DFT-PBEsol run on NaCl-type silver monofluoride finished: average volume per atom = 14.6 Å³/atom [lab value: volume 14.89 Å³/atom (diffraction)]
MACE-MPA-0 (a learned potential that was trained on PBE), at its own relaxed structure and not DFT's run on Mg₂Cu (Fddd) finished: average volume per atom = 18.3 Å³/atom [lab value: volume 18.22 Å³/atom (diffraction)]
DFT-HSE06 run on rock-salt potassium fluoride finished: NAC-corrected ω_max at Γ = 315 cm-1, long-wavelength LO phonon frequency ω_LO = 315 cm-1 [lab value: zone-centre LO phonon 330 cm⁻¹]
DFT-r2SCAN run on niobium(V) bromide (NbBr₅) (P-1) finished: formation enthalpy = -1.03 eV per atom [lab value: NbBr5 (phase not stated): formation enthalpy -0.96188 eV/atom (298 K)]
BLYP run on aluminum oxide chloride (AlOCl) (Pmmn) (remark: it relaxed far from the starting structure) finished: formation enthalpy = -2.49 eV per atom [lab value: formation enthalpy -794.8 kJ/mol (powder, 298 K, solution calorimetry)]
PBE0 run on B2 thallous bromide (remark: of the electrons alone, at long wavelengths) finished: refractive index (RI) = 2.26, optical birefringence = 0.000 [lab value: refractive index 2.338 (at 9980 nm, 318 K)]
DFT-HSE06 run on NbFeSb (F-43m) finished: average volume per atom = 16.9 Å³/atom
G₀W₀@PBE run on 1T-zirconium(IV) sulfide, on the r2SCAN+rVV10 structure finished: computed bandgap energy = 1.83 eV [lab value: band gap 1.68 eV (1T octahedral layered)]
DFT-r2SCAN run on Cs (Im-3m) finished: a = 6.276 angstrom [lab value: a = 6.05 Å (bcc)]
DFT-PBEsol run on cubic barium difluoride (Fm-3m) finished: long-wavelength transverse optical (TO) phonon frequency = 180 cm-1 [lab value: zone-centre TO phonon 184 cm⁻¹ (infrared absorption)]
rVV10 run on KAsSe₂ (Cc) finished: a = 7.801 angstrom, cell parameter along the b axis = 10.423 angstrom, c = 12.897 angstrom, unit-cell angle β = 109.36 °
HSE06+D3 run on YAG (yttrium aluminum garnet) (Ia-3d) finished: electronic contribution to the dielectric constant = 3.30 [lab value: electronic permittivity 3.5 (garnet)]